At the r²SCAN level, In₂Pd₄La (I4/mmm, No. 139) shows a volume of 19.3 Å³ per atom.
At the r²SCAN level, titanium monosulfide (TiS) (I4₁md, No. 109) shows a volume of 14.8 Å³ per atom. In the lab, TiS (R-3m) shows a volume of 14.86 Å³/atom (diffraction).
According to HSE06+D3, SnSiAs₂S₂ (P1, No. 1) has a volume of 26.1 Å³ per atom.
At the r²SCAN level, Ga₂Rb₂As₂O (C2/m, No. 12) shows a volume of 24.5 Å³ per atom.